crystal; space group; system; functional; remark; result; experimental value
Hf₄SSe₇; Cm; (100) in-plane biaxial strain of +2.4%, no out-of-plane cell relaxation; PBE+D3(BJ); -; "mean nearest-neighbour distance 2.655 angstrom; smallest first-neighbour distance of selenium 2.683 angstrom; longest Se bond length in the first coordination shell 2.703 angstrom"; -
ilmenite-type MnGeO₃; -; biaxially strained by +2.4% in the (0001) plane; r2SCAN+rVV10; -; largest local spin magnetic moment μ_spin 4.509 μB; MnGeO3 (R-3): ordered moment 4.6 μB (for Mn, at 4.2 K, by neutron diffraction, on a powder)
rock-salt VC; Fm-3m; -; DFT-PBEsol; -; "mean density of states in a window of roughly ±0.2 eV centred on E_F 0.551 states/eV per atom; mean Fermi velocity ⟨v_F⟩ 4.760 10⁵ m/s"; -
intermetallic TaCu; R3̄m; -; PET-OMAD-S (machine-learned potential); -; "stiffness matrix element C44 66.39 GPa; isotropic Poisson ratio (VRH) 0.406; polycrystalline longitudinal sound velocity 4.143 km/s; speed of sound (shear waves, polycrystal) 1.647 km/s; Debye temperature derived from elastic moduli 225.2 K"; -
In₂SeS; -; atomically thin sheet; hybrid DFT (HSE06); doubtful; ionisation energy 6.61 eV; -
KO₄I; I4₁/a; -; PET-OMAD-S (machine-learned potential); -; mean atomic volume 17.6 Å^3/atom; volume 17.49 Å³/atom (diffraction)
NaNi₂F₆ (sodium nickel fluoride); P4₂nm; -; PBE+U; -; "lattice constant a 4.803 angstrom; c lattice constant 9.406 angstrom"; -
Ag; -; -; DFT-PBE; -; mean atomic volume 17.9 Å^3/atom; volume 16.87 Å³/atom (diffraction)
Pb₂HfSnO₆ (lead hafnium tin oxide); P4/mmm; P = 10 GPa; LAK; -; calculated minimum direct energy gap 3.273 eV; -
WNbS₃Se; P3m1; -; PBE+D3(BJ); doubtful: the average over energy may be far from the value at the Fermi level itself, and can even change the other way; mean density of states in a window of roughly ±0.2 eV centred on E_F 0.451 states/eV per atom; -
tetragonal Ru₂Si₃; -; biaxially strained by +1.5% in the (001) plane; DFT-PBEsol; doubtful: the gap is so narrow that the bands may be inverted; electron effective mass m* 1.56 mₑ; unstrained Ru2Si3 (orthorhombic, Pbcn): electron mass 3.9 m_e (Hall mobility and Seebeck)
Nb₄Mo₂C₃N₃; P3m1; -; DFT (r2SCAN); -; mean density of states in a window of roughly ±0.4 eV centred on E_F 0.318 states/eV per atom; -
In₂GaSb₃ (indium gallium antimonide); Imm2; -; DFT-PBEsol; -; ΔH_f -0.09 eV/atom; -
VSnSe₄ (vanadium tin selenide); P3̄m1; -; DFT-PBE; doubtful: it includes the strain energy of another functional's geometry; ΔH_f -0.44 eV/atom; -
brizziite (NaSbO₃); -; biaxially strained by +1% in the (0001) plane; DFT-PBEsol; -; lattice strain Δd/d_0 of the (0001) planes -0.598 %; -
Zn₂STe; R3m; -; MACE-MPA-0 (machine-learned potential); -; incompressibility 49 GPa; -
WN₂ (tungsten nitride); P6₃/mmc; -; AM05; -; mean atomic volume 9.4 Å^3/atom; WN2 (R-3m): volume 13.18 Å³/atom (diffraction)
intermetallic TaFe₂; Fd3̄m; -; EAM (force field); -; mean atomic volume 13.0 Å^3/atom; -
TiZr₂SiO₈; Cmmm; [100] axis strained uniaxially by -3%; DFT-PBE; -; "strain energy 11.13 meV per atom; uniaxial stress (tension positive) -10.70 GPa"; -
YSc2GaN4; I4/mmm; -; PET-OMAD-S (machine-learned potential); without LO-TO splitting; top zone-centre optical mode 522 cm⁻¹; -
cubic BAs; F4̄3m; -; DFT-PBEsol; -; calculated bandgap 1.08 eV; band gap 1.81 eV (cubic)
CsW3Cl9; P-3; -; optB88-vdW; doubtful: the average over energy may be far from the value at the Fermi level itself, and can even change the other way; mean density of states in a window of roughly ±0.4 eV centred on E_F 0.395 states/eV per atom; -
Hf₂GeO₆; I4/mmm; -; DFT-PBEsol; -; "theoretical density 9.552 g/cm^3; mean nearest-neighbour distance 2.137 angstrom; lattice constant a 3.505 angstrom; c lattice constant 14.87 angstrom; ⟨d⟩ from the Ge site to its 8 NNs 2.119 angstrom"; -
TiZrN₂ (titanium zirconium nitride); P6̄m2; -; DFT-PBE; -; mean atomic volume 10.9 Å^3/atom; -